Calculated properties

formula, space group, case, theory, remark, result, experimental value
Li2TaNbO6, "C2, monoclinic", +0.5% uniaxial deformation along [010], HSE06@PBE, -, theoretical band gap 5.77 eV, -
WIrO6, "P4/mmm, tetragonal", (100)-plane biaxial strain: +1%, DFT (LDA), -, density of states within about 0.2 eV of the Fermi level 0.412 states/eV per atom, -
RbInTi2O6, "I-42m, tetragonal", at 4 gigapascals, DFT (PBE), -, theoretical smallest direct gap 1.759 eV, -
ZrSi4C3Ge2, "R3m, rhombohedral", -, DFT (PBEsol), -, volume 14.1 Å³ per atom, -
MnFe2Co4Ni5, Pmmm, -, DFT (LDA), -, net magnetic moment 1.23 μB per atom, -
CuCd4As3, "P-6m2, hexagonal", -, DFT (PBEsol), -, lattice constant a 4.716 Å; lattice constant c 8.803 Å; density 7.229 g/cm³; mean distance to the nearest neighbour 2.726 Å; shortest distance from As to its first shell of neighbours 2.569 Å; longest distance from As to its first shell of neighbours 3.117 Å, -
D022 tantalum trialuminide, -, -, PET-OMat-S (machine-learned potential), -, volume 16.0 Å³ per atom, "volume = 15.75 Å³/atom (293 K, diffraction)"
ScGaAl2N4, "Cm, monoclinic", (010)-plane biaxial strain: +1.6%, DFT (PBE), -, lowest optical phonon at the zone centre (negative if imaginary) 169.5 cm⁻¹; mean electronic relative permittivity 5.630; long-wavelength refractive index (mean over directions) 2.373, -
alpha-tungsten trioxide, "P4/nmm, tetragonal", -, DFT (PBE), -, volume 14.1 Å³ per atom, volume = 13.83 Å³/atom (diffraction)
NaSbTe2, "R-3m, rhombohedral", -, GLLB-SC, -, hole mass (harmonic mean over directions) 0.539 m_e, -
InLiO, "P4/mmm, tetragonal", (110)-plane biaxial strain: +1.6%, PET-MAD-S 1.6 (machine-learned potential), -, volume 13.6 Å³ per atom, -
La2CoTiO6, "P4/mmm, tetragonal", -, vdW-DF, -, theoretical band gap 0.00 eV, -
Sr2ZnMoO6, Fm-3m, "+2% uniaxial strain along [001], other dimensions held", HSE03, -, theoretical smallest direct gap 3.514 eV, -
Ba2ZrRuO6, P4/mmm, -, DFT (PBEsol), not the ground state, density of states within about 0.2 eV of the Fermi level 0.444 states/eV per atom; spin polarisation near the Fermi level 7.21 %, -
MnCoNi2, "Pmmm, orthorhombic", -, AM05, -, density of states within about 0.4 eV of the Fermi level 1.330 states/eV per atom; largest spin moment on one atom 2.589 μB, -
TaMoN, "I-4m2, tetragonal", -, PET-OMAD-S (machine-learned potential), -, bulk modulus 275 GPa, -
ZrGe2O6, "C222, orthorhombic", -, DFT (PBE), -, volume 19.8 Å³ per atom, -
Hf2VCN2, "P-3m1, trigonal", -, SevenNet-0 (machine-learned potential), without LO-TO splitting, highest zone-center phonon frequency 553 cm⁻¹, -
Pb2FeTaO6 (lead iron tantalate), "P4/mmm, tetragonal", (100)-plane biaxial strain: -2%, DFT (PBE), -, lattice constant c 8.082 Å; density 9.717 g/cm³; mean distance to the nearest neighbour 2.108 Å; shortest distance from O to its first shell of neighbours 1.954 Å; longest distance from O to its first shell of neighbours 2.059 Å; strain normal to the (100) plane 1.386 %, -
Cd3SSe2, "R3, rhombohedral", (0001)-plane biaxial strain: +1%, HSE06@PBE, -, theoretical smallest direct gap 1.517 eV, -
InAl2Sb3, P3m1, -, GW (G0W0@PBE), -, theoretical smallest direct gap 1.073 eV, -
BaCoPdAs2, "I-4m2, tetragonal", -, DFT (PBEsol), not the ground state, volume 20.5 Å³ per atom, -
CuSbCl2I2, "P3m1, trigonal", at 3 gigapascals, PBE+D3+U, -, density of states within about 0.2 eV of the Fermi level 0.346 states/eV per atom, -
CdHg3Zn2Te6, P3m1, -, SevenNet-l3i5 (machine-learned potential), -, bulk modulus 36 GPa, -
FeCl2, C2/m, +1% uniaxial strain along [010], DFT (PBEsol), not the ground state; doubtful, density of states within about 0.4 eV of the Fermi level 0.963 states/eV per atom, -
FePtPdNi, "Pmmm, orthorhombic", at 8 gigapascals, PET-OMat-S (machine-learned potential), -, volume 12.8 Å³ per atom, -
Ge2SbGaTe5, "P3m1, trigonal", -, rev-vdW-DF2, -, lattice constant a 4.194 Å; lattice constant c 16.71 Å; density 6.359 g/cm³; mean distance to the nearest neighbour 2.926 Å, -
Fe4C2AsCl, "P-6m2, hexagonal", -, DFT (r2SCAN), -, density of states within about 0.2 eV of the Fermi level 0.468 states/eV per atom; spin polarisation near the Fermi level -38.80 %; largest spin moment on one atom 2.411 μB, -
ZrMoCoSi2, I-4m2, -, DFT (PBEsol), -, density of states within about 0.2 eV of the Fermi level 0.968 states/eV per atom; spin polarisation near the Fermi level -28.11 %; largest spin moment on one atom 0.727 μB, -
In3Ga2AlN6, "P3m1, trigonal", -1.5% uniaxial deformation along [11-20], PET-OMat-S (machine-learned potential), -, volume 13.6 Å³ per atom, -
W2TiRuO8, "P2/m, monoclinic", (001)-plane biaxial strain: +1%, DFT (PBE), -, "density of states within about 0.4 eV of the Fermi level 0.463 states/eV per atom; energy relative to the unstrained cell 1.578 meV/atom; mean in-plane stress, positive in tension 2.479 GPa", -
CaLaAlO4, "I4mm, tetragonal", using the SrLaAlO4 cell parameters, SevenNet-l3i5 (machine-learned potential), without LO-TO splitting, highest zone-center phonon frequency 611 cm⁻¹, -